Calculated properties

According to r2SCAN, rhombohedral Cu1 Mn4 Pa1 S8 (space group #160) has a computed band gap of 0.00 eV. At the HSE06 level, cubic Ge1 O6 Se2 (space group #205) shows a computed least direct gap of 5.19 eV and a computed band gap with spin-orbit coupling of 5.08 eV. As measured, Ge1 O6 Se2 (P21/c) has a band gap of 5.27 eV (powder, optical diffuse reflectance). At the r2SCAN level, cubic Ta1 Ti1 V4 (space group #216) shows a formation energy of 0.00 eV per atom. At the r2SCAN level, trigonal Be2 Mg1 N2 (space group #164) shows a mean Bader basin volume (Mg) of 4.5 Å³, a mean Bader basin volume (Be) of 1.4 Å³ and a mean Bader basin volume (N) of 15.3 Å³. At the r2SCAN+rVV10 level, monoclinic Br2 Cl3 Cs6 F1 (space group #12) shows a mean electron effective mass of 0.42 electron masses. At the HSE06 level, RbPdSe (space group C2/m) shows a computed band gap of 0.00 eV. At the r2SCAN level, monoclinic B10 Cs2 K2 O17 (space group #15) shows a bulk modulus of 34 GPa. According to r2SCAN, hexagonal Ge3 La1 Rh6 Si1 (space group #187) has a mean Bader basin volume (La) of 19.6 Å³, a mean Bader basin volume (Rh) of 16.5 Å³, a mean Bader basin volume (Ge) of 13.9 Å³ and a mean Bader basin volume (Si) of 9.5 Å³.